DFT results

| Compound | Symmetry | System | Theory | Result | experiment |
|---|---|---|---|---|---|
| Nb3Co | Pm-3n | - | DFT-r2SCAN | lattice constant a 5.058 Å | - |
| Rb2KTeH | P4/mmm | - | DFT-HSE06 | lattice constant a 5.589 Å; lattice constant c 5.463 Å | - |
| ScAgGe | P-6m2 | - | DFT-r2SCAN | lattice constant a 4.341 Å; lattice constant c 6.893 Å; density 6.656 g/cm³; mean distance to the nearest neighbour 2.682 Å; shortest distance between two atoms 2.587 Å | - |
| YNiB4 | I4/mmm | - | DFT-r2SCAN | lattice constant a 7.511 Å; lattice constant c 8.508 Å | a = 7.535, c = 8.526 Å (298 K) |
| SrTiF5 | C2/c | lead incorporated on the titanium sublattice (Pb_Ti), substituted fraction x = 1/4 | DFT-r2SCAN | lattice constant a 6.954 Å; lattice constant b 7.314 Å; lattice constant c 7.781 Å; mean distance from the doped site to its 6 nearest neighbours 2.446 Å; change in volume per atom 5.104 % | - |
| β-InSe | - | mercury incorporated on the indium sublattice (Hg_In), substituted fraction x = 1/16 | r2SCAN+D3(BJ) | lattice constant a 4.041 Å; lattice constant c 16.72 Å; mean distance from the doped site to its 4 nearest neighbours 2.704 Å; change in volume per atom -0.864 % | - |
| Pt5GeP | P4/mmm | - | DFT-r2SCAN | lattice constant a 3.897 Å; lattice constant c 7.057 Å; density 16.72 g/cm³; mean distance to the nearest neighbour 2.519 Å; mean distance from Ge to its 12 nearest neighbours 2.821 Å | - |
| UAuSb2 | P4/nmm | indium incorporated on the antimony sublattice (In_Sb) (8-fold site), substituted fraction x = 1/16 | DFT-PBEsol | lattice constant a 4.354 Å; lattice constant c 9.606 Å; mean distance from the doped site to its 8 nearest neighbours 2.981 Å; change in volume per atom -0.069 % | - |
| Hg2Zn2Se3Te | R3m | antimony incorporated on the tellurium sublattice (Sb_Te), substituted fraction x = 1/4 | DFT-r2SCAN | lattice constant a 4.211 Å; lattice constant c 42.50 Å; mean distance from the doped site to its 4 nearest neighbours 2.703 Å; change in volume per atom -0.627 % | - |
| CsSnSb | P6_3mc | - | DFT-r2SCAN | lattice constant a 4.514 Å; lattice constant c 14.27 Å | - |
| Rb2H2SeO2Cl4 | Cmc2_1 | - | DFT-PBEsol | lattice constant a 10.44 Å; lattice constant b 9.757 Å; lattice constant c 9.222 Å | a = 10.342, b = 10.124, c = 9.158 Å (296 K, diffraction, on the paper's own axes) |
| Ca2BiSbO6 | R3 | hafnium incorporated on the bismuth sublattice (Hf_Bi), substituted fraction x = 1/4 | DFT-r2SCAN | lattice constant a 5.723 Å; lattice constant c 14.77 Å; mean distance from the doped site to its 6 nearest neighbours 2.135 Å; change in volume per atom -1.770 % | - |
| delta-AuSn | P6_3/mmc | yttrium incorporated on the tin sublattice (Y_Sn), 12.5% Y doping | DFT-r2SCAN | lattice constant a 4.365 Å; lattice constant c 5.594 Å; mean distance from the doped site to its 6 nearest neighbours 2.959 Å; change in volume per atom 0.810 % | - |
| Tb2Co2Al | Immm | - | DFT-PBEsol | lattice constant a 4.032 Å; lattice constant b 5.353 Å; lattice constant c 7.997 Å; density 8.904 g/cm³; mean distance to the nearest neighbour 2.591 Å; shortest distance between two atoms 2.460 Å | - |
| MgZn2S3 | P31m | P substituting for S (next to 4 Zn), 1 in 18 | DFT-r2SCAN | lattice constant a 6.695 Å; lattice constant c 6.368 Å; mean distance from the doped site to its 4 nearest neighbours 2.340 Å; change in volume per atom 0.215 % | - |
| Al2PBi | I-42d | Ge substituting for P, 1 in 8 | DFT-r2SCAN | lattice constant a 5.906 Å; lattice constant c 11.85 Å; mean distance from the doped site to its 4 nearest neighbours 2.480 Å; change in volume per atom 0.999 % | - |